Computed values

AlGa$_2$BSb$_4$ (space group P-42m) by evGW@r²SCAN -> calculated smallest direct gap 0.899 eV
AgMgI$_3$ (space group R-3) by DD-RSH-CAM -> calculated smallest direct gap 4.623 eV
PtFrH (space group Cmcm) by HSE06 -> calculated smallest direct gap 1.357 eV, shear modulus (Hill average) 7.38 GPa, Young's modulus (Hill average) 19.81 GPa, Poisson's ratio (Hill average) 0.343, longitudinal speed of sound in a polycrystal 1.927 km/s, transverse speed of sound in a polycrystal 0.941 km/s
CuYSe$_2$ (space group C2/m) by SCAN0 -> calculated smallest direct gap 2.950 eV
alpha-quartz SiO2 (space group P3221), -2% biaxial strain in the (0001) plane by DD-PBE0 -> calculated smallest direct gap 10.68 eV [measured: unstrained SiO2 (P42/mnm): optical gap = 8.75 eV (single crystal, 290 K, optical absorption threshold)]
tellurobismuthite (bismuth telluride) by sX-LDA -> calculated smallest direct gap 0.646 eV [measured: smallest direct gap = 0.18 eV]
SrRbSbCl$_6$ (space group P312) by HSE06 -> calculated smallest direct gap 4.480 eV
Lu$_2$MgSiO$_6$ (space group R-3) by vdW-DF-cx -> calculated smallest direct gap 5.199 eV
Al2Se3 (space group Cc), -2% biaxial strain in the (001) plane by PBEsol+D3(BJ) -> calculated smallest direct gap 1.985 eV [measured: unstrained Al2Se3 (α, monoclinic, Cc): band gap = 3.1 eV]
Ag$_2$Ca$_2$SeTeF$_2$ (space group P4mm) by optB88-vdW -> calculated smallest direct gap 0.943 eV
barium carbonate (space group R3m), (0001) in-plane biaxial strain of -1% by HSE06 -> calculated smallest direct gap 6.404 eV, energy relative to the unstrained cell 1.118 meV/atom, mean in-plane stress, positive in tension -1.065 GPa
Pt$_2$Se$_2$ClF$_3$ (space group P1), fixed Pt$_2$Te$_2$ClF$_3$ cell by vdW-DF3-opt1 -> calculated smallest direct gap 1.457 eV
LiAg3HfSe4 (space group P-43m) by HSE06 -> calculated smallest direct gap 2.629 eV, hole mass (harmonic mean over directions) 0.620 m_e
HfBi$_2$CaO$_6$ (space group R3), (0001) in-plane biaxial strain of -1.2% by r2SCAN -> calculated smallest direct gap 3.660 eV
Mg$_4$GeSe$_5$ (space group I4/m) by PBEsol -> calculated smallest direct gap 1.316 eV
GaAl2P2Sb (space group I-4m2) by mTASK -> calculated smallest direct gap 1.935 eV